{"formula": "magnesium phosphide", "sg": "No. 224", "xc": "SevenNet-0 (machine-learned potential)", "lowest optical-branch frequency at the BZ center (negative for an imaginary mode) [cm^-1]": 72.48}
{"formula": "2H-WSe2", "sg": "P63/mmc", "case": "+2.4% biaxial strain in the (0001) plane", "xc": "PET-OMat-S+D3(BJ) (machine-learned potential)", "remark": "without LO-TO splitting", "maximum zone-center phonon frequency (no LO-TO splitting) [cm^-1]": 298, "experimental value": "unstrained WSe2 (P63/mmc): highest zone-centre phonon 310 cm⁻¹ (resonant Raman scattering)"}
{"formula": "MoSiV", "sg": "No. 216", "xc": "PBEsol", "remark": "without LO-TO splitting", "maximum zone-center phonon frequency (no LO-TO splitting) [cm^-1]": 286}
{"formula": "CaCo2Mn2Zr", "sg": "No. 44", "case": "+1% (001) biaxial strain", "xc": "LDA", "net magnetic moment μ [μB per atom]": 0.68}
{"formula": "Cr4MgS6", "sg": "No. 148", "xc": "PET-OMat-S (machine-learned potential)", "mean atomic volume [Å³ per atom]": 16.7}
{"formula": "VTe2", "case": "sheet", "xc": "LDA", "remark": "doubtful", "net magnetic moment μ [μB per atom]": 0.02}
{"formula": "HfO8Ti2W", "sg": "No. 21", "xc": "PBEsol", "electronic DOS in a window of about ±0.4 eV centered on the Fermi energy [states/eV per atom]": 0.491, "spin polarization near the Fermi level [%]": 50.20, "largest local magnetic moment (spin contribution) [μ_B]": 0.526}
{"formula": "rock-salt lithium hydride", "xc": "LDA (VWN)", "calculated bandgap energy [eV]": 2.59}
{"formula": "Cs2Zn3N2Se", "sg": "P6/mmm", "xc": "PBE", "mean atomic volume [Å³ per atom]": 30.9}
{"formula": "C2La6SnZn", "sg": "No. 123", "xc": "SevenNet-l3i5 (machine-learned potential)", "remark": "without LO-TO splitting", "maximum zone-center phonon frequency (no LO-TO splitting) [cm^-1]": 338}
{"formula": "HfO8Sn2Zr", "sg": "No. 115", "xc": "HSEsol", "calculated lowest direct bandgap [eV]": 4.882}
{"formula": "W3MoSe8", "sg": "P-6m2", "xc": "GFN1-xTB (tight binding)", "direction-averaged hole mass mh (harmonic mean) [m₀]": 0.797}